Calculated properties

According to DFT (PBEsol), Mn2FeTe3 in R-3c (remark: doubtful) has a spin polarisation near the Fermi level of -38.75 %.
At the DFT (PBE) level, orthorhombic Cu<sub>6</sub>InBi in No. 25 shows a theoretical band gap of 0.0 eV.
At the DFT (PBEsol) level, Li2AuAlN2 in Pmn21 (remark: doubtful: it includes the strain energy of another functional's geometry) shows a formation energy of -0.4 eV per atom.
At the MACE-MPA-0 (machine-learned potential) level, rhombohedral Hg<sub>2</sub>PCl in No. 160 shows a volume of 29 Å³ per atom.
According to DFT (PBEsol), tetragonal IrNiSi<sub>4</sub> in No. 123 has a bulk modulus of 181 GPa.
According to DFT (PBEsol), monoclinic Ti<sub>3</sub>Nb<sub>2</sub>Cr<sub>3</sub>N<sub>8</sub> in No. 6 (biaxial ε<sub>∥</sub> = +3.6%, (010) plane) has a volume of 10 Å³ per atom.
At the DFT-LDA level, orthorhombic ordered Al<sub>0.25</sub>In<sub>0.25</sub>Ga<sub>0.5</sub>P<sub>0.75</sub>As<sub>0.25</sub> in No. 46 (remark: doubtful: it includes the strain energy of another functional's geometry) shows an energy relative to the Pm order of -5.581 meV/atom.
At the DFT (PBE) level, orthorhombic W<sub>3</sub>O<sub>8</sub> in No. 65 (under biaxial strain of +1.5% in the (001) plane, other dimensions fixed) shows an energy relative to the unstrained cell of 10.47 meV/atom and a mean in-plane stress, positive in tension of 9.440 GPa.
At the DFT (PBEsol) level, monoclinic ordered YScAl<sub>0.5</sub>In<sub>0.5</sub>N<sub>3</sub> in No. 10 (biaxial ε<sub>∥</sub> = -3%, (001) plane) shows an energy relative to the unstrained cell of 31.83 meV/atom and a mean in-plane stress, positive in tension of -14.51 GPa.
At the PET-MAD-S 1.6+D3(BJ) (machine-learned potential) level, gallium mononitride shows a shear modulus (Hill average) of 110.0 GPa, a Young's modulus (Hill average) of 277.1 GPa, an elastic constant C11 of 353.0 GPa, an elastic constant C12 of 130.3 GPa, an elastic constant C13 of 95.07 GPa and an elastic constant C33 of 387.2 GPa. Experiment gives it a shear modulus of 121 GPa (hexagonal, Voigt average of measured single-crystal stiffnesses), a Young's modulus of 294 GPa, a C11 of 390 GPa (wurtzite, single crystal, bulk), a C12 of 145 GPa (298 K), a C13 of 106 GPa (single crystal, 300 K) and a C33 of 398 GPa (wurtzite, single crystal, bulk).
According to DFT (PBEsol), bcc elemental barium has a density of states within about 0.4 eV of the Fermi level of 1.411 states/eV per atom, a shear modulus (Hill average) of 6.34 GPa, a Young's modulus (Hill average) of 15.48 GPa, an elastic constant C11 of 12.80 GPa, an elastic constant C12 of 7.52 GPa and an elastic constant C44 of 11.23 GPa. Experimentally, it has a shear modulus of 4.84 GPa, a Young's modulus of 12.8 GPa (bcc), a C11 of 12.6 GPa (single crystal), a C12 of 8 GPa (single crystal) and a C44 of 9.5 GPa (single crystal).
At the vdW-DF level, a two-dimensional structure of ordered W<sub>0.5</sub>Mo<sub>0.5</sub>S<sub>2</sub> (ΔL/L<sub>0</sub> = +3% along the in-plane direction orthogonal to a shortest lattice vector, other dimensions clamped) shows a theoretical band gap of 1.2 eV.